Simulation summary

compound, space group, system, method, remark, volume per atom [Å³ per atom], measured
CuZnS₂O₈, #12, (001) in-plane biaxial strain of +0.75%, HSE, -, 11.5, -
Ti-Cu compound TiCu₇, #187, -, EAM (force field), -, 12.7, -
Bi₂Si₃S₉, #176, -, HSE06+D3, -, 26.1, -
Mg-Zr-Mn compound Mg₂Zr₂Mn, #139, uniaxial [110] strain of -3%, r²SCAN, -, 20.3, -
hafnium zirconium nitride Hf₂ZrN₂, #160, under 2.5 GPa, GGA-PBEsol, -, 13.6, -
Sc₃IrCuNiAl₃, #189, -, GGA-PBEsol, -, 16.5, -
niobium tungsten silicide Nb₆WSi, #200, -, r2SCAN+rVV10, -, 17.0, -
LiTiIrSi, F-43m, -, GGA-PBEsol, -, 13.1, -
Fe2Al3Sn, Fd-3m, -, HSE, -, 14.4, -
Co-Pd-Ni compound Co₄Pd₅Ni, #10, -, GGA-PBEsol, -, 12.7, -
Al₆Se₅S, #156, (0001) in-plane biaxial strain of -3%, r2SCAN+D3(BJ), -, 23.2, -
Mg-Co-Ga compound Mg₃Co₄Ga, #123, -, r²SCAN, doubtful: it relaxed to a cell whose proportions differ from the given one's by over 8%, 13.5, -
strontium vanadium oxide Sr₃V₂O₈, #166, -, MACE-MPA-0 (machine-learned potential), -, 14.7, volume 14.10 Å³/atom (diffraction)
MnGeS4, C2/m, -, r2SCAN+rVV10, -, 19.0, -
Tl₃SeO₄F, #140, -, GGA-PBEsol, -, 18.3, -
K₂Fe₂AlGaH₁₂, #5, -, r²SCAN, -, 10.4, -